DFT results

We ran HSE06 on tetragonal HfZr3Pd2 (P4mm) (under an applied pressure of 4 GPa) (remark: without LO-TO splitting) and found that its highest-frequency Γ mode without LO–TO splitting is 241 1/cm. When monoclinic SnPt2S2Se4 (Cm) is calculated with r2SCAN+SOC (remark: doubtful: it includes the strain energy of another functional's geometry), the formation energy from the elements is -0.47 eV/atom. When monoclinic Sr4BeCdP2As2 (Pm) is calculated with HSE06, the calculated E_g (direct) is 1.043 eV and the orientationally averaged effective hole mass (harmonic average) is 0.229 m_e. When WS2 (R3m) is measured, the volume is 17.74 Å³/atom (diffraction). We ran PET-OMat-S+D3(BJ) (machine-learned potential) on 3R-WS2 and found that its average volume per atom is 17.6 Å^3/atom.